When tetragonal ordered ZnSe₀.₅S₀.₅ (space group P-4m2) is calculated with DFT (PBEsol), the mean electronic relative permittivity is 6.733 and the long-wavelength refractive index (mean over directions) is 2.595.

In the lab, PbZrO3 (Pbam) shows an electronic permittivity of 4.8 and a refractive index of 2.16 (at 589 nm, least principal value). We ran DFT (PBEsol) on tetragonal PbZrO₃ (space group P4mm) and found that its mean electronic relative permittivity is 6.202, its long-wavelength refractive index (mean over directions) is 2.490 and its birefringence (extraordinary less ordinary index) is -0.073.

When cubic ordered ZnTe₀.₇₅Se₀.₂₅ (space group P-43m) is calculated with DFT-LDA (remark: doubtful), the mean electronic relative permittivity is 9.183.

We ran r2SCAN meta-GGA on rhombohedral Cu₃TaSeS₃ (space group R3m) and found that its mean electronic relative permittivity is 6.026 and its long-wavelength refractive index (mean over directions) is 2.455.

We ran DFT (PBE) on trigonal BaTaSbO₆ (space group P312) and found that its mean electronic relative permittivity is 3.788, its long-wavelength refractive index (mean over directions) is 1.946 and its birefringence (extraordinary less ordinary index) is -0.247.

When K4ZnP2 (space group R-3m) is calculated with DFT (PBE) (remark: doubtful), the mean electronic relative permittivity is 4.682.

When cubic ordered Ba₀.₅Ca₀.₅Zr₀.₅Hf₀.₅O₃ (space group F-43m) is calculated with DFT (PBE), the mean electronic relative permittivity is 4.609, the long-wavelength refractive index (mean over directions) is 2.147 and the birefringence (extraordinary less ordinary index) is 0.000.

We ran DFT (PBEsol) on monoclinic NaLiCO₃ (space group C2/m) and found that its mean electronic relative permittivity is 2.430 and its long-wavelength refractive index (mean over directions) is 1.559.

In the lab, Ga0.5Al0.5N (alloy, P63mc) shows an electronic permittivity of 4.4 (film, in the basal plane, infrared ellipsometry). When trigonal ordered Ga₀.₅Al₀.₅N (space group P3m1) is calculated with r2SCAN meta-GGA, the mean electronic relative permittivity is 4.757, the long-wavelength refractive index (mean over directions) is 2.181 and the birefringence (extraordinary less ordinary index) is 0.032.

When ScF3 (Pm-3m) is measured, the refractive index is 1.401 (at 589 nm). We ran r2SCAN meta-GGA on rhombohedral ScF₃ (space group R-3c) and found that its mean electronic relative permittivity is 2.124, its long-wavelength refractive index (mean over directions) is 1.457 and its birefringence (extraordinary less ordinary index) is 0.000.

Measurements on In0.5Al0.5P (alloy, F-43m) find a refractive index of 2.9251 (film, at 1735.21 nm, spectroscopic ellipsometry at 1.735 µm). When monoclinic ordered In₀.₅Al₀.₅P (space group Cm) is calculated with DFT (PBE), the mean electronic relative permittivity is 9.408 and the long-wavelength refractive index (mean over directions) is 3.067.

When trigonal ordered AlTe₀.₂₅S₀.₂₅Se₀.₅ (space group P3m1) is calculated with r²SCAN+D4, the mean electronic relative permittivity is 6.097.

We ran DFT (PBEsol) on monoclinic ordered Al₀.₅In₀.₅P₀.₅As₀.₅ (space group Cm) (remark: doubtful) and found that its mean electronic relative permittivity is 10.42 and its long-wavelength refractive index (mean over directions) is 3.229.

Measurements on AgBr (Fm-3m) find an electronic permittivity of 4.68 and a refractive index of 2.2 (mid-IR optics). When zinc-blende AgBr is calculated with r2SCAN meta-GGA, the mean electronic relative permittivity is 3.985, the long-wavelength refractive index (mean over directions) is 1.996 and the birefringence (extraordinary less ordinary index) is 0.000.

We ran DFT (PBEsol) on double perovskite Rb₂AgSbCl₆ and found that its mean electronic relative permittivity is 4.743, its long-wavelength refractive index (mean over directions) is 2.178 and its birefringence (extraordinary less ordinary index) is 0.000.

We ran DFT (PBEsol) on Mg4ZrGeO8 (space group I-4) and found that its mean electronic relative permittivity is 3.175, its long-wavelength refractive index (mean over directions) is 1.782 and its birefringence (extraordinary less ordinary index) is -0.014.

We ran DFT (PBE) on monoclinic ordered Cs₀.₅K₁.₅Se₃ (space group Cm) (remark: doubtful) and found that its mean electronic relative permittivity is 5.836 and its long-wavelength refractive index (mean over directions) is 2.416.

When orthorhombic Ba₄SnPbO₈ (space group Cmmm) is calculated with DFT (PBE), the mean electronic relative permittivity is 4.748 and the long-wavelength refractive index (mean over directions) is 2.179.

We ran DFT (PBEsol) on monoclinic ordered ZnTe₀.₂₅S₀.₂₅Se₀.₅ (space group Pm) (remark: doubtful) and found that its mean electronic relative permittivity is 7.558 and its long-wavelength refractive index (mean over directions) is 2.749.

When rhombohedral GaBN₂ (space group R3m) is calculated with DFT (PBEsol), the mean electronic relative permittivity is 5.444, the long-wavelength refractive index (mean over directions) is 2.333 and the birefringence (extraordinary less ordinary index) is 0.052.

When monoclinic ordered Cd₀.₅Mg₀.₅S₀.₇₅Te₀.₂₅ (space group Pm) is calculated with DFT (PBEsol) (remark: doubtful), the mean electronic relative permittivity is 5.602 and the long-wavelength refractive index (mean over directions) is 2.367.

When TiGe3As4O2 (space group P1) is calculated with DFT (PBE) (remark: doubtful), the mean electronic relative permittivity is 16.20 and the long-wavelength refractive index (mean over directions) is 4.026.

When rhombohedral ScAlIn₂O₆ (space group R3) is calculated with DFT (PBEsol), the mean electronic relative permittivity is 4.554, the long-wavelength refractive index (mean over directions) is 2.134 and the birefringence (extraordinary less ordinary index) is -0.072.

Experimentally, CaCO3 (R-3c) has an electronic permittivity of 2.182 (calcite, along c, extrapolated from visible refractive index, refractive index dispersion), a refractive index of 1.63 (powder, filler pigment) and a size of the birefringence of 0.164 (calcite, single crystal, at 1000 nm). We ran PBE+U on calcite (CaCO₃) and found that its mean electronic relative permittivity is 2.722, its long-wavelength refractive index (mean over directions) is 1.650 and its birefringence (extraordinary less ordinary index) is -0.186.